| formula | symmetry | case | experimental value | theory | remark | result |
|---|---|---|---|---|---|---|
| AgAlS2 | P3m1 | - | AgAlS2 (I-42d): band gap 3.13 eV (single crystal, room-temperature gap) | DD-r²SCANH | - | theoretical widest gap near the Fermi level 3.292 eV; theoretical gap between filled and empty levels 3.292 eV |
| HgZn5Se6 | R3, #146 | neutral antisite Hg on the Se sublattice (site 3 of 4), 24 atoms/cell | - | LDA | - | theoretical widest gap near the Fermi level 1.164 eV; theoretical gap between filled and empty levels 0.000 eV |
| 2H-tungsten diselenide | - | Te replacing W, 1/8 substitution | undoped WSe2 (P63/mmc): band gap 1.16 eV (single crystal, indirect, photocurrent spectroscopy) | DD-r²SCANH | doubtful | theoretical widest gap near the Fermi level 0.307 eV; theoretical gap between filled and empty levels 0.307 eV |
| ZnIn2SiO6 | R-3, #148 | Ga replacing Zn, 1/4 substitution | - | HSE06 | - | theoretical widest gap near the Fermi level 3.063 eV; theoretical gap between filled and empty levels 0.000 eV |
| B6P5Sb | Cm, #8 | - | - | r2SCAN | - | theoretical widest gap near the Fermi level 0.677 eV; theoretical gap between filled and empty levels 0.677 eV |
| Rb2NaTlF6 | Fm-3m, #225 | - | - | DD-r²SCANH | - | theoretical widest gap near the Fermi level 8.986 eV; theoretical gap between filled and empty levels 8.986 eV |
| BeCu2I4 | I-42m, #121 | Mg replacing Cu, 1/10 substitution | - | PBEsol | - | theoretical widest gap near the Fermi level 1.932 eV; theoretical gap between filled and empty levels 0.000 eV |
| 1T-PtS2 | P-3m1 | Zn substituting for Pt, 1 in 9 | undoped PtS2 (P-3m1): band gap 0.7 eV (powder, quoted from Hulliger) | HSE06 | doubtful | theoretical widest gap near the Fermi level 0.755 eV; net spin moment of the cell 0.250 μB; largest spin moment on one atom 0.017 μB |
| In5GaN6 | R3, #146 | P replacing N (site 4 of 4), 1/12 substitution | - | M05 | - | theoretical widest gap near the Fermi level 1.433 eV; theoretical gap between filled and empty levels 1.433 eV |
| Fr2PdBr6 | Fm-3m | neutral Br vacancy, 36-atom cell | - | HSE06 | - | theoretical widest gap near the Fermi level 1.352 eV; theoretical gap between filled and empty levels 1.352 eV; net spin moment of the cell 1 μB; largest spin moment on one atom 0.459 μB |
| ordered In0.2Al0.8As0.4Sb0.6 | R3m, #160 | - | - | r²SCAN0 | - | theoretical widest gap near the Fermi level 1.370 eV; theoretical gap between filled and empty levels 1.370 eV |
| NaNbO3 | R3c | neutral O vacancy, 40-atom cell | undoped NaNbO3 (Pbcm): band gap 3.48 eV | HSE06 | doubtful: the cells may differ in a second way, such as a distortion that only some of them made, so their differences needn't come from the stated change | theoretical widest gap near the Fermi level 2.549 eV |
| Sc3In2GaN6 | P-3m1 | P substituting for N (next to 3 Ga and 3 In), 1 in 18 | - | r²SCAN+D3(BJ) | - | theoretical widest gap near the Fermi level 0.811 eV; theoretical gap between filled and empty levels 0.811 eV |
| BeCd2SeTe2 | Imm2, #44 | - | - | MGGAC | - | theoretical widest gap near the Fermi level 2.124 eV; theoretical gap between filled and empty levels 2.124 eV |
| HfTi2GeO8 | Cm, #8 | Bi replacing Ti (5-fold site), 1/6 substitution | - | PBEsol | - | theoretical widest gap near the Fermi level 1.510 eV; theoretical gap between filled and empty levels 0.176 eV |
| MgAc2O4 | I4/mmm, #139 | neutral vacant O site (next to 2 Mg), 35 atoms/cell | - | PBE0-1/3 | - | theoretical widest gap near the Fermi level 3.344 eV; theoretical gap between filled and empty levels 2.081 eV |